Computed values

Formula; Symmetry; Case; experiment; Theory; Result
LaRu2As2; I4/mmm, tetragonal; neutral Ru(i), 25-atom cell; -; GGA-PBEsol; electronic density of states near the Fermi level (within about 0.4 eV) 0.476 states/eV per atom
Ge7C; P3m1, trigonal; Bi(Ge) (site 2 of 7), 3.57% Bi; -; GGA-PBEsol; electronic density of states near the Fermi level (within about 0.4 eV) 0.161 states/eV per atom
Mn2Fe3Ni7; Fmmm, orthorhombic; -; -; r²SCAN+rVV10; "electronic density of states near the Fermi level (within about 0.4 eV) 0.587 states/eV per atom; spin polarization around the Fermi energy -51.85 %; maximum site-projected spin moment 3.566 μB"
MnTe2 (manganese ditelluride); Pa-3, cubic; -; ordered moment = 4.28 μB (for Mn, at 4 K); LDA; "electronic density of states near the Fermi level (within about 0.4 eV) 0.913 states/eV per atom; spin polarization around the Fermi energy -81.93 %; maximum site-projected spin moment 1.093 μB"